Simulation summary

NiCl₂, 2D sheet; PBE+U; largest local spin magnetic moment μ_spin: 1.699 μB
FeRuCo₆Si₈ in R3, #146; PBE; largest local spin magnetic moment μ_spin: 0.434 μB
CrI2O7 in Cmcm; PBE+U; largest local spin magnetic moment μ_spin: 2.410 μB
CoCl2, sheet; RPBE; largest local spin magnetic moment μ_spin: 2.496 μB
AgMoO₃ in Pm3̄m, #221, on the lattice of AgNbO3; r2SCAN; largest local spin magnetic moment μ_spin: 0.308 μB
Gd₂Co₃Ge₅ in Ibam, #72; PBE+U; largest local spin magnetic moment μ_spin: 6.900 μB
CsNiCl₃ in P6₃/mmc, #194, +2.4% uniaxial strain along [0001], other dimensions held; PBEsol; largest local spin magnetic moment μ_spin: 1.448 μB; strain-induced change in total energy: 2.364 meV/atom; uniaxial tensile stress (negative in compression): 1.287 GPa; vs experiment: unstrained CsNiCl3 (P63/mmc): ordered moment = 1.04 μB (for Ni, neutron scattering)
Bi2RuFeO6 in R3, -1.5% biaxial strain in the (0001) plane, other dimensions held; PBEsol; largest local spin magnetic moment μ_spin: 3.540 μB; strain-induced change in total energy: 7.742 meV/atom; ⟨σ∥⟩ (tension positive): -6.590 GPa
Cu5MnF8 in R-3m; PBE+U; largest local spin magnetic moment μ_spin: 4.670 μB
MnTiO3 in R3c; PBEsol (remark: not the ground state); largest local spin magnetic moment μ_spin: 4.325 μB; vs experiment: ordered moment = 3.9 μB (for Mn, 2 K, neutron diffraction)
ordered K₀.₅Rb₁.₅NiO₂ in Amm2, #38, +2.4% biaxial strain in the (001) plane, other dimensions held; HSE06; largest local spin magnetic moment μ_spin: 1.417 μB
KMnH3 in Pm-3m, on the lattice of RbMnH3; PW91; largest local spin magnetic moment μ_spin: 4.070 μB
MnO in R3̄m, #166, -2% biaxial strain in the (0001) plane; PBE (remark: doubtful: differences from other cells or methods may come from unequal k-meshes, smearings or other settings); largest local spin magnetic moment μ_spin: 4.039 μB; vs experiment: unstrained MnO (AF rB1 (rhombohedrally distorted B1), R-3m): ordered moment = 4.45 μB (for Mn)
BiInCr₂O₆ in R3, #146; r2SCAN; largest local spin magnetic moment μ_spin: 2.890 μB
SrCo₄InO₇ in Cmc2₁, #36; r2SCAN; largest local spin magnetic moment μ_spin: 2.790 μB
HfVO₄ in I4₁md, #109; PBE (remark: doubtful); largest local spin magnetic moment μ_spin: 0.813 μB